First-principles data

DFT (LDA) run on Al1 Pb1 Pt6 (P4/mmm, no. 123) finished: electronic DOS in a window of about ±0.2 eV centered on the Fermi energy = 0.542 states/eV per atom
HSE06+D3(BJ) run on fluorite-type SnO2 (Fm-3m, no. 225) finished: computed minimum direct energy gap = 3.201 eV [measured: SnO2 (P42/mnm): band gap 3.54 eV]
rVV10 run on C13H9BrN2O2Se (P21/c, no. 14) finished: ΔEf = -0.11 eV/atom
DFT-PBEsol run on O6 Pb2 Pt1 Zn1 (R3, no. 146), R3 ordering, 74% unlike pairs finished: energy per atom referenced to the R3-ordered phase with 68% unlike pairs = -17.58 meV per atom
DFT-PBEsol run on rock-salt BaS, +2.4% (111) biaxial strain, out-of-plane dimension fixed finished: ΔE vs. the undeformed cell = 11.02 meV per atom, direction-averaged in-plane stress σip (positive for tension) = 2.288 GPa
DFT (LDA) run on Co1 Ni1 P4 W2 (P-3m1, no. 164), under 1.5 GPa finished: cell volume per atom = 12.8 Å3/atom
r2SCAN+D3(BJ) run on C5H5ClIAs (P21/m) (remark: doubtful) finished: average electron effective mass = 1.66 m₀
rev-vdW-DF2 run on AlAsSiS (P3m1) finished: cell volume per atom = 22.6 Å3/atom
r2SCAN+rVV10 run on Co1 Li1 Na1 S2 (Cm, no. 8) finished: hole eff. mass (directional harmonic avg.) = 1.282 m₀, largest atomic spin magnetic moment = 2.367 μB
rMS-RPBEl run on Au1 Cr1 Se4 (P2/m, no. 10), parallel spins finished: largest atomic spin magnetic moment = 3.033 μB
r2SCAN+D3(BJ) run on GeH3Cl (Cmc21), +1% biaxial strain in the (001) plane finished: cell volume per atom = 16.1 Å3/atom
DFT-r2SCAN run on In2 Mg1 Se2 Te2 (C2, no. 5) (remark: doubtful) finished: hole eff. mass (directional harmonic avg.) = 0.327 m₀
DFT-r2SCAN run on K2TeI2Br2 (P42/mnm) (remark: doubtful) finished: hole eff. mass (directional harmonic avg.) = 3.129 m₀
MACE-MPA-0 (machine-learned potential) run on Ag5 Pd5 Sn2 (Pmmm, no. 47), Pmmm ordering, 33% unlike pairs finished: cell volume per atom = 17.5 Å3/atom
HLE17 run on Cs1 Na1 O4 P1 Tl1 (I-4, no. 82) finished: average electron effective mass = 2.37 m₀
TASK run on Ba3 Mg2 O14 Si4 Sr1 (Cm, no. 8) finished: computed VBM–CBM gap = 7.24 eV
DFT-r2SCAN run on ZrCo5 (Cmmm) (remark: doubtful) finished: bulk modulus K = 176 GPa
DFT (LDA) run on Au8 Pd3 (C2/m, no. 12) (remark: doubtful: it includes the strain energy of another functional's geometry) finished: ΔEf = -0.04 eV/atom
DFT-r2SCAN run on moganite (SiO2) (C2/c), -1.5% uniaxial strain along [100] finished: cell volume per atom = 12.5 Å3/atom [measured: unstrained SiO2 (C2/c): volume 12.67 Å³/atom (298 K, diffraction)]
DFT-PBEsol run on Cr1 Mo5 (C2/m, no. 12) finished: electronic DOS in a window of about ±0.2 eV centered on the Fermi energy = 0.652 states/eV per atom
DFT-HSE06 run on O2 Pu2 S1 (P-3m1, no. 164), uniaxial [0001] strain of +1.6% finished: computed VBM–CBM gap = 0.76 eV
EV93 run on As1 La4 P1 Te2 (Pmm2, no. 25), -2% biaxial strain parallel to (001) finished: electronic DOS in a window of about ±0.2 eV centered on the Fermi energy = 0.374 states/eV per atom
DFT-r2SCAN run on Nb5 Ti4 (P-3m1, no. 164) finished: cell volume per atom = 17.5 Å3/atom
GAM run on Sr2CuO2ClBr (I4mm) finished: electronic DOS in a window of about ±0.2 eV centered on the Fermi energy = 0.138 states/eV per atom
MACE-MPA-0 (machine-learned potential) run on Ag1 Li1 Si2 (P-6m2, no. 187) finished: cell volume per atom = 32.5 Å3/atom
DFT-r2SCAN run on O9 Pb3 Ti2 Zr1 (Pm, no. 6), uniaxial [001] strain of +0.8% finished: first-shell Zr bond distance (max.) = 2.423 Å, average transverse strain = -0.188 %
GW (G0W0@PBE) run on MgSr (Pm-3m) finished: computed VBM–CBM gap = 0.00 eV
PBEsol+DMFT run on cubic perovskite BaRuO3 finished: max. long-lived d moment (PM state) = 1.091 μB, largest instantaneous d-shell magnetic moment = 1.795 μB, quasi-particle mass in units of the bare band mass = 2.280
DFT-r2SCAN run on epsilon-W2C (remark: doubtful: two programs disagree under PBEsol) finished: optical reflectance for 589 nm light = 51.20 %, k at 589 nm = 2.921, k at 193 nm = 2.244
DFT-r2SCAN run on As4 B2 Ga1 In1 (P1, no. 1), -0.75% biaxial strain parallel to (001) finished: lattice parameter a = 7.597 Å, b-axis lattice constant = 7.597 Å, unit-cell edge length c = 8.333 Å, mass density = 5.527 g/cm^3, nearest-neighbor distance averaged over all atoms = 2.238 Å, min. In–1NN distance = 2.518 Å
MS0 run on Fe2 Ga4 Sc1 (I4/mmm, no. 139), under 8 GPa finished: net spin moment = 0.50 μB/atom
mTASK run on Cd1 F6 Hf1 (P4/mmm, no. 123), P4/mmm ordering, 33% unlike pairs finished: absorption edge at α = 10 μm⁻¹ = 8.140 eV, optical reflectance for 589 nm light = 1.861 %, real part of the complex refractive index at 589 nm = 1.316, k at 589 nm = 0.000, real part of the complex refractive index at 193 nm = 1.402, k at 193 nm = 0.001